DFT results

compound	space group	expt.	theory	result
RbNa2NbO4	I-42m	-	DFT-r2SCAN	V/N 16.8 Å3/atom
MgIrPtGa	F-43m	-	DFT-PBE	ρ_calc 13.45 g/cc; energy relative to competing phases 53 meV per atom; cohesive energy 4.80 eV per atom; N(E_F) 0.45 per eV per atom
Cu2CoSiS4	I-42m	-	DFT-PBE	maximum local moment m_max 2.01 Bohr magnetons; volume magnetization μ_0M 0.00 T; magnitude of the spin polarization at the Fermi level 0.0 %; energy by which FM order is favored over the best competing order -48 meV per magnetic atom
Rb2NiO3	Cmcm	-	r2SCAN+rVV10	magnetic moment 0.00 μ_B/atom
Tl10Hg3Cl16	I4/m	-	r2SCAN+rVV10	formation energy -1.11 eV per atom
Ta2Mn3Fe	P63/mmc	-	DFT-r2SCAN	formation energy -0.08 eV per atom
CuNi2F6	C2/m	-	DFT-PBE	formation energy -1.60 eV per atom
antiperovskite Sr3SbN	-	-	DFT-r2SCAN	bulk modulus K 50 GPa
Li2Ti2WOF14	I41/a	-	r2SCAN+rVV10	bulk modulus K 32 GPa
Ni3Sn-type La3Al	P63/mmc	band gap = 0 eV (a metal, no gap)	DFT-r2SCAN	theoretical energy band gap 0.00 eV
RbSrBr3	Cmcm	-	optB86b-vdW	V/N 36.2 Å3/atom
Cs2TlPI6	Fm-3m	-	DFT-r2SCAN	formation energy -0.88 eV per atom
Cs2InCl5	Cmcm	-	r2SCAN+rVV10	V/N 34.2 Å3/atom
lead metastannate (PbSnO3)	Pnma	PbSnO3 (phase not stated): density = 8.1 g/cm³	DFT-r2SCAN	ρ_calc 8.41 g/cc; energy relative to competing phases 92 meV per atom; cohesive energy 4.47 eV per atom
KCoO2	I-42d	-	r2SCAN+U+rVV10	magnetic moment 0.00 μ_B/atom
Lu2ZnZrO6	Cmc21	-	DFT-HSE06	magnetic moment 0.00 μ_B/atom
CsAcSnO4	I4mm	-	r2SCANh	magnetic moment 0.00 μ_B/atom
Y3Br4	P21/m	-	r2SCAN+rVV10	ρ_calc 4.62 g/cc; energy relative to competing phases 14 meV per atom; cohesive energy 4.38 eV per atom
Rb2LuBr4Cl	P4/mmm	-	DFT-PBE	magnetic moment 0.00 μ_B/atom
BaPb3Cl4F4	P4mm	-	DFT-HSE06	V/N 21.4 Å3/atom
Hg3AsSe4Br	P63mc	-	r2SCAN+rVV10	ρ_calc 7.22 g/cc; energy relative to competing phases -6 meV per atom; cohesive energy 2.25 eV per atom
Li4Sr3Mn2N6	C2/m	-	DFT-r2SCAN	V/N 12.4 Å3/atom
CsAgFe2Te4	P2	-	r2SCAN+rVV10	maximum local moment m_max 3.34 Bohr magnetons; volume magnetization μ_0M 0.00 T; energy by which FM order is favored over the best competing order -298 meV per magnetic atom
AgAl2Cl7	Cc	-	DFT-HSE06	theoretical energy band gap 5.46 eV